Formula, Symmetry, System, Method, Remark, Result, experimental value
PtNiNb, No. 15, -, PET-MAD-S 1.6 (machine-learned potential), without LO-TO splitting, highest zone-center phonon 288 cm-1, -
Ca2C4N4Se3S, No. 1, -, DFT-r2SCAN, -, formation energy -0.4 eV/atom, -
IrNaSeS, No. 8, -, DFT-HSE06, -, highest zone-centre vibration of the computed cell 320.6 cm⁻¹; energy of mixing from NaIrS2 and NaIrSe2 in the R-3m structure 10.33 meV/atom, -
MgCdSSe, No. 8, -, r2SCAN+D3(BJ)-ATM, -, electron effective mass 0.20 m_e, -
Sn3PbTe3Se, No. 38, -, MS-PBEl, -, volume 31 Å³/atom, -
In3Ti, No. 139, -, DFT-r2SCAN, -, lowest optical phonon at the zone centre (negative if imaginary) 81.99 cm⁻¹, -
Zn2Hg2Se3Te, No. 6, using the Cd2Zn2Se3Te cell parameters, B1WC, -, calculated band gap 0.7 eV, -
CdHgZn2Te4, I-4, -, DFT-PBEsol, -, bulk modulus 46 GPa, -
In2AuPd, No. 123, under 10 GPa pressure, r2SCAN-L, -, volume 18 Å³/atom, -
L10 PtV, -, -1% equibiaxial strain in (001), HSE12s+SOC, -, volume 14 Å³/atom, unstrained PtV (P4/mmm): volume = 14.08 Å³/atom (diffraction)
PbSnTl2Br6, No. 146, -, BLYP, -, volume 42 Å³/atom, -
α-GaN, -, under +1.5% shear between [0001] and [1-100], BEEF-vdW, -, calculated band gap 1.7 eV, unstrained GaN (P63mc): band gap = 3.42 eV (direct)
zinc-blende InSb, F-43m, "+2% uniaxial strain along [110], other dimensions held", DFT-PBEsol, -, calculated band gap 0.0 eV, "unstrained InSb (zinc blende, F-43m): band gap = 0.24 eV"
CSi5, Imm2, -, DFT-PBEsol, -, volume 16 Å³/atom, -
InAsO4, No. 82, -, DFT-PBEsol, -, lowest optical phonon at the zone centre (negative if imaginary) 105.0 cm⁻¹; mean electronic relative permittivity 2.849; long-wavelength refractive index (mean over directions) 1.688; birefringence (extraordinary less ordinary index) -0.008, -
Zr2SSe2Te, No. 156, -, r2SCAN+D3(BJ), without LO-TO splitting, highest zone-center phonon 305 cm-1, -
Zn10PdNi, No. 12, -, DFT-r2SCAN, -, calculated band gap 0.0 eV, -
ordered Ga0.2Al0.8As, No. 8, -, DFT (LDA), doubtful, electron effective mass 0.41 m_e, -
ScAt3, Cmcm, -, HSE06+D3(BJ), without LO-TO splitting, highest zone-center phonon 233 cm-1, -
Zn3STe2, P63mc, -, DFT-PBEsol, without LO-TO splitting, highest zone-center phonon 320 cm-1, -
Cu2Nb, No. 71, -, DFT-r2SCAN, -, lowest optical phonon at the zone centre (negative if imaginary) 125.7 cm⁻¹, -
InB4N5, No. 119, -, DFT-HSE06, -, volume 7 Å³/atom, -
AlHf4B2Te, No. 187, -, MACE-MPA-0 (machine-learned potential), -, shear modulus (Hill average) 72.92 GPa; Young's modulus (Hill average) 185.8 GPa; elastic constant C11 221.1 GPa; elastic constant C12 100.1 GPa; elastic constant C13 94.92 GPa; elastic constant C33 210.4 GPa, -
CoFeBa4O6, No. 12, -, DFT-HSE06, -, longitudinal speed of sound in a polycrystal 4.846 km/s; transverse speed of sound in a polycrystal 2.582 km/s; elastic Debye temperature 333.8 K, -